tetragonal CePdAl3: calculated and measured properties

Lattice constant c
- calculated, DFT-PBEsol: 10.62 Å
- calculated, DFT-r2SCAN: 10.68 Å
- expt.: 10.591 Å (powder X-ray diffraction)
- expt.: 10.578 Å (tetragonal BaNiSn3-type, diffraction)

Lattice constant a
- calculated, DFT-r2SCAN: 4.272 Å
- calculated, DFT-PBEsol: 4.25 Å
- expt.: 4.344 Å (powder X-ray diffraction)
- expt.: 4.343 Å (tetragonal BaNiSn3-type, diffraction)